| Formula | Symmetry | Method | Volume [Å³ per atom] | experiment |
|---|---|---|---|---|
| Hf2Ir5Si3 | Cmc21 | r²SCAN | 15.0 | - |
| GdTaO4 | P2/c | HSE06 | 12.7 | volume = 12.61 Å³/atom (diffraction) |
| Dy4PdGa12 | Im-3m | r²SCAN | 18.4 | - |
| MAX-phase Zr2InN | - | r²SCAN | 17.5 | - |
| Sc2Cd3In3 | Pmmm | r²SCAN | 21.8 | - |
| Y2MgN | P63/mmc | r²SCAN | 22.1 | - |
| CaAc2Ge2 | P4/mbm | r2SCAN+rVV10 | 30.4 | - |
| Al2S3 | R-3c | r2SCAN+rVV10 | 17.1 | - |
| Ti2VO5 | C2/c | r2SCAN+U | 10.7 | - |
| Y3AlS6 | Cmc21 | r2SCAN+rVV10 | 22.6 | - |
| natroxalate (Na2C2O4) | - | r2SCAN+rVV10 | 11.4 | volume = 11.71 Å³/atom (140 K, diffraction) |
| CaTi2SnO6 | Pmn21 | HSE06 | 11.9 | - |
| CoZn2 | I41/amd | r²SCAN | 12.7 | - |
| B32 LiCd | - | r²SCAN | 18.6 | - |
| chalcopyrite TlAgSe2 | - | r2SCAN+rVV10 | 28.7 | TlAgSe2 (P-31m): volume = 28.01 Å³/atom (diffraction) |
| HfNiAg | I4mm | r²SCAN | 16.2 | - |
| quadruple perovskite BiCu3Mn4O12 | - | r²SCAN | 9.6 | - |
| Ga5As3Te3 | Pc | rev-vdW-DF2 | 26.8 | - |
| Ba2LaWO6 | P4/mnc | r²SCAN | 16.0 | - |
| wurtzite-stannite Cu2CdGeS4 | Pmn21 | r2SCANh | 19.8 | volume = 19.85 Å³/atom (diffraction) |
| Ca3AlAs3 | Pnma | r²SCAN | 24.6 | - |
| Ba6AgO2 | C2/c | HSE06 | 47.2 | - |
| BiThTe | P4/nmm | r2SCAN+rVV10 | 31.2 | - |
| K2WO4 | C2/m | r²SCAN | 18.3 | volume = 18.36 Å³/atom (diffraction) |